compound; space group; case; experimental value; method; remark; result
BaCu2GeS3Se; P1; -2% equibiaxial strain in (100); -; vdW-DF-cx; -; calculated smallest valence-to-conduction band gap at the same k-point 0.895 eV
Cd3HgZn2Se6; P3m1; on the lattice of Cd3HgZn2S6; -; r²SCAN+D3(BJ); -; calculated smallest valence-to-conduction band gap at the same k-point 1.019 eV
B4PAs2Sb; R3m; (11-20) biaxial strain, ε∥ = +1%, ε⊥ = 0; -; r²SCANh; -; "calculated smallest valence-to-conduction band gap at the same k-point 2.332 eV; strain energy Es 3.212 meV atom⁻¹; half-trace of the in-plane stress tensor (compression negative) 3.557 GPa"
VMnAl2; F-43m; -3% uniaxial strain parallel to [110]; -; r2SCAN; -; calculated smallest valence-to-conduction band gap at the same k-point 0.530 eV
BeZnSe2; Pmn2_1; -; -; LDA; -; calculated smallest valence-to-conduction band gap at the same k-point 2.143 eV
Sn2HfSiO6; R3; -; -; HSE06; -; calculated smallest valence-to-conduction band gap at the same k-point 4.210 eV
CZGSe; I-4; -; band gap = 1.38 eV (powder, diffuse reflectance); HSE06; -; "calculated smallest valence-to-conduction band gap at the same k-point 1.159 eV; harmonic average of the effective mass of holes over crystal directions 0.278 m_e"
ScAgOSe; P4/nmm; -; -; PBEsol; -; calculated smallest valence-to-conduction band gap at the same k-point 1.093 eV
TeP2O6F2; P-3; -1% biaxial strain in the (0001) plane; -; r²SCAN+D4; -; calculated smallest valence-to-conduction band gap at the same k-point 4.403 eV
orthorhombic tridymite (silicon dioxide); C222_1; -; SiO2 (P42/mnm): optical gap = 8.75 eV (single crystal, 290 K, optical absorption threshold); HISS; -; calculated smallest valence-to-conduction band gap at the same k-point 8.405 eV
AsSeCl; P3m1; at 3 GPa; -; GLLB-SC; -; calculated smallest valence-to-conduction band gap at the same k-point 1.759 eV
Sr2AuAs; Fm-3m; on the lattice of Ca2AuAs; -; HSE06; -; calculated smallest valence-to-conduction band gap at the same k-point 1.139 eV
InAl2P2As; Cm; in the unit cell of InAl2P2Sb; -; TPSSh; -; calculated smallest valence-to-conduction band gap at the same k-point 2.033 eV
Ca4O3F2; C2/m; -; -; PBEsol+D3; -; calculated smallest valence-to-conduction band gap at the same k-point 4.366 eV
AsP5; Cm; -; -; r²SCAN0; -; calculated smallest valence-to-conduction band gap at the same k-point 1.500 eV
AlSiCN; P3m1; -1.6% uniaxial strain parallel to [11-20]; -; HSE06; -; calculated smallest valence-to-conduction band gap at the same k-point 5.365 eV
Rb2TeBr3Cl3; Cm; -; -; HSE06; -; calculated smallest valence-to-conduction band gap at the same k-point 3.284 eV
BaCu2GeSe4; I222; +1.5% equibiaxial strain in (001); unstrained BaCu2GeSe4 (P3121): optical gap = 1.91 eV (at an unstated temperature); PBEsol; doubtful: the gap is so narrow that the bands may be crossed or inverted; calculated smallest valence-to-conduction band gap at the same k-point 0.030 eV
cubic boron nitride; -; -0.5% equibiaxial strain in (111); BN (hexagonal (h-BN), P63/mmc): smallest direct gap = 6.4 eV (film, 300 K, photocurrent spectroscopy); mTASK; -; calculated smallest valence-to-conduction band gap at the same k-point 11.00 eV
Pb2Sn2HgS5; Cm; -; -; HSE06; -; calculated smallest valence-to-conduction band gap at the same k-point 1.032 eV
zinc-blende boron monophosphide; -; +1% uniaxial strain parallel to [110]; BP (F-43m): smallest direct gap = 4.25 eV (film, photo- and electroreflectance); B1WC; -; calculated smallest valence-to-conduction band gap at the same k-point 4.279 eV
LiLaTe2; R-3m; -; -; DD-RSH-CAM; -; calculated smallest valence-to-conduction band gap at the same k-point 2.773 eV
FeSi-type ruthenium monosilicide; P2_13; +3% uniaxial strain parallel to [001]; unstrained RuSi (P213): band gap = 0.31 eV (activated resistivity); HISS; -; "calculated smallest valence-to-conduction band gap at the same k-point 1.096 eV; strain energy Es 9.001 meV atom⁻¹; uniaxial stress (+ tensile, − compressive) 7.336 GPa"
K2YBiTe4; P2/m; -; -; GW (G₀W₀@r²SCAN); -; calculated smallest valence-to-conduction band gap at the same k-point 2.535 eV
pyrite-type ruthenium ditelluride; -; -; -; HSE06; -; calculated smallest valence-to-conduction band gap at the same k-point 1.028 eV
ordered Ge0.25Si0.75O2; Cmmm; -; -; GW (G₀W₀@r²SCAN); -; calculated smallest valence-to-conduction band gap at the same k-point 7.203 eV
LaLuCu2O2S2; P4mm; -; -; mTASK; -; calculated smallest valence-to-conduction band gap at the same k-point 2.564 eV
InGa4BAs6; P3m1; in the unit cell of InGa4BP6; -; HSE06; -; calculated smallest valence-to-conduction band gap at the same k-point 0.292 eV
ordered Ga0.4Al0.6As; I-4m2; -; -; r2SCAN; -; calculated smallest valence-to-conduction band gap at the same k-point 1.772 eV
ordered Mg0.4Zn0.6Se; R3m; -; -; DD-r²SCANH; -; calculated smallest valence-to-conduction band gap at the same k-point 3.232 eV
BaPdO3; P6_3mc; -; -; B3PW91; -; calculated smallest valence-to-conduction band gap at the same k-point 3.773 eV
rhombohedral aluminium carbide; -; (11-20) biaxial strain, ε∥ = +1.5%, ε⊥ = 0; -; DD-r²SCANH; -; calculated smallest valence-to-conduction band gap at the same k-point 3.079 eV